Simulation summary

[GGA-PBEsol] ThReB4 (space group Cmmm): density of states within about 0.4 eV of the Fermi level = 0.283 states/eV per atom
[GGA-PBEsol] AuMnSb (space group F4̄3m) (remark: not the ground state): density of states within about 0.4 eV of the Fermi level = 0.499 states/eV per atom, spin polarisation near the Fermi level = -41.38 %, largest spin moment on one atom = 4.091 μB [experiment: ordered moment 4.2 μB (for Mn)]
[GGA-PBE] SnTa₃S₆ (space group P6₃/mcm), neutral Ta antisite on the Sn site, 40-atom simulation cell: density of states within about 0.4 eV of the Fermi level = 0.291 states/eV per atom
[GGA-PBE] NiCuAl2 (space group P4/mmm), Ga substituting for Al, 12.5% Ga: density of states within about 0.4 eV of the Fermi level = 0.250 states/eV per atom
[r²SCAN] Hf₂TiC₂N (space group I4mm), neutral Hf-site vacancy (next to 5 C and 1 N), 30-atom simulation cell: density of states within about 0.4 eV of the Fermi level = 0.237 states/eV per atom
[vdW-DF-cx] NbVO₄ (space group Imm2): density of states within about 0.4 eV of the Fermi level = 0.309 states/eV per atom, spin polarisation near the Fermi level = 65.19 %, largest spin moment on one atom = 1.500 μB
[GGA-PBE] Co₂SiGe (space group P4/mmm): density of states within about 0.4 eV of the Fermi level = 0.638 states/eV per atom, spin polarisation near the Fermi level = -35.21 %, largest spin moment on one atom = 0.640 μB
[DFT-LDA] Sn₄S₅TeSe₂ (space group Cm), substitutional Sb impurity at the S site (site 4 of 4), 1 in every 10 substituted: density of states within about 0.4 eV of the Fermi level = 0.216 states/eV per atom
[GGA-PBEsol] pyrite-type rhodium ditelluride: density of states within about 0.4 eV of the Fermi level = 0.620 states/eV per atom
[SCAN] TaZr₃C₄ (space group R3̄m), neutral Zr-site vacancy (site 2 of 2), 32-atom simulation cell: density of states within about 0.4 eV of the Fermi level = 0.269 states/eV per atom
[GGA-PBEsol] Nb3In (space group Pm-3n): density of states within about 0.4 eV of the Fermi level = 1.299 states/eV per atom
[GGA-PBE] Ru₅Co₄Rh₃ (space group C2): density of states within about 0.4 eV of the Fermi level = 1.141 states/eV per atom, spin polarisation near the Fermi level = -3.25 %, largest spin moment on one atom = 1.349 μB
[rSCAN] tetragonal hafnium dihydride, neutral H-site vacancy, 48-atom simulation cell: density of states within about 0.4 eV of the Fermi level = 0.194 states/eV per atom
[GGA-PBE] TiHfN₂ (space group P4/mmm), substitutional C impurity at the N site (next to 2 Hf and 4 Ti), 1 in every 16 substituted: density of states within about 0.4 eV of the Fermi level = 0.394 states/eV per atom
[GGA-PBEsol] rock-salt lanthanum arsenide (space group Fm3̄m), neutral As-site vacancy, 32-atom simulation cell: density of states within about 0.4 eV of the Fermi level = 0.300 states/eV per atom
[GGA-PBE] Ti₄Si₃Ge (space group P2/m): density of states within about 0.4 eV of the Fermi level = 0.581 states/eV per atom
[GFN1-xTB (tight binding)] MoNbS₄ (space group P6̄m2), neutral O interstitial, 24-atom simulation cell: density of states within about 0.4 eV of the Fermi level = 0.339 states/eV per atom
[DFT-LDA] CdNiTi (space group P6̄2m), substitutional Au impurity at the Ni site (next to 3 Cd, 2 Ni and 6 Ti), 11.1% Au doping: density of states within about 0.4 eV of the Fermi level = 0.899 states/eV per atom
[r²SCAN] Hf3ZrN4 (space group Pm-3m): density of states within about 0.4 eV of the Fermi level = 0.305 states/eV per atom, shear modulus (Hill average) = 165.9 GPa, Young's modulus (Hill average) = 416.8 GPa, energy of mixing from ZrN and HfN in the Fm-3m structure = 3.380 meV/atom, Poisson's ratio (Hill average) = 0.256, longitudinal speed of sound in a polycrystal = 6.442 km/s
[GGA-PBE] Pt₃TaS₂Se₆ (space group Pm), substitutional Sb impurity at the S site (next to 2 Pt and 1 Ta), 1 in every 6 substituted: density of states within about 0.4 eV of the Fermi level = 0.259 states/eV per atom
[GGA-PBE] WGeSi (space group Fmm2), neutral Ge antisite on the Si site (next to 3 Ge, 2 Si and 5 W), 27-atom simulation cell: density of states within about 0.4 eV of the Fermi level = 0.215 states/eV per atom
[r2SCAN+rVV10] ReTe2 (space group Pa-3), Bi substituting for Te, 12.5% Bi: density of states within about 0.4 eV of the Fermi level = 0.860 states/eV per atom
[GGA-PBEsol] Sr3NbO4 (space group Pm-3m): density of states within about 0.4 eV of the Fermi level = 0.475 states/eV per atom
[GGA-PBE] MnFe2Co (space group Imma): density of states within about 0.4 eV of the Fermi level = 0.969 states/eV per atom, spin polarisation near the Fermi level = 40.66 %, largest spin moment on one atom = 2.480 μB
[GGA-PBEsol] Ni₂HfSi₂ (space group I4/mmm), substitutional Pt impurity at the Ni site, 1 in every 10 substituted: density of states within about 0.4 eV of the Fermi level = 0.513 states/eV per atom
[GGA-PBE] PtPdGeSi (space group P4mm): density of states within about 0.4 eV of the Fermi level = 0.210 states/eV per atom
[optB88-vdW] Sn₃HfTe₂S₆, two-dimensional (2D) nanosheet: density of states within about 0.4 eV of the Fermi level = 0.164 states/eV per atom
[GGA-PBEsol] Al₄NiCoRu₂ (space group R3̄m): density of states within about 0.4 eV of the Fermi level = 0.275 states/eV per atom
[PBE+D3(BJ)] In₂Hg (space group I4/mmm), substitutional Cd impurity at the In site, 10% Cd doping: density of states within about 0.4 eV of the Fermi level = 0.406 states/eV per atom
[r²SCAN] GeAs₃ (space group Im3̄m) (remark: doubtful): density of states within about 0.4 eV of the Fermi level = 0.362 states/eV per atom
[DFT-LDA] platinum diarsenide (space group P3̄m1), neutral Pt-site vacancy, 27-atom simulation cell: density of states within about 0.4 eV of the Fermi level = 0.381 states/eV per atom
[r²SCAN] Nb₃Sr₂BaO₉ (space group P3̄m1): density of states within about 0.4 eV of the Fermi level = 0.238 states/eV per atom